[r2SCAN] ScZn2SbO6 (No. 146): lattice constant a = 5.230 Å, lattice constant c = 14.04 Å, density = 5.894 g/cm³, mean distance to the nearest neighbour = 1.990 Å, mean distance from O to its 3 nearest neighbours = 2.031 Å
[r2SCAN] CaZr2Ru2 (No. 139): volume = 22.0 Å³ per atom
[r2SCAN] Cd4HgSeTe4 (R3m): formation energy = -0.52 eV per atom
[PBEsol] KH2N (No. 11): static dielectric constant = 12.6
[HSE06] SrLa2SnO6 (No. 146), at 4 GPa: computed band gap = 5.32 eV
[LDA] TiCu2Al (No. 225): volume = 12.8 Å³ per atom [measured: volume = 13.66 Å³/atom (diffraction)]
[r2SCAN] Y2TiAl9 (No. 164): bulk modulus = 89 GPa
[N12] AgSnSeF (P4/nmm): hole mass (harmonic mean over directions) = 0.416 m_e
[MACE-MPA-0+D3(BJ) (machine-learned potential)] SrMgO2 (No. 129) (remark: without LO-TO splitting): highest zone-center phonon frequency = 612 cm⁻¹
[HSE06] SnSi4C (No. 44), at 12 GPa: volume = 16.7 Å³ per atom
[BEEF-vdW] Cu2SnSeTe2 (No. 36), on the lattice of Cu2GeSeTe2: density of states within about 0.4 eV of the Fermi level = 0.242 states/eV per atom
[revTPSS] W2RuNi (Pmm2) (remark: doubtful: it includes the strain energy of another functional's geometry): formation energy = 0.07 eV per atom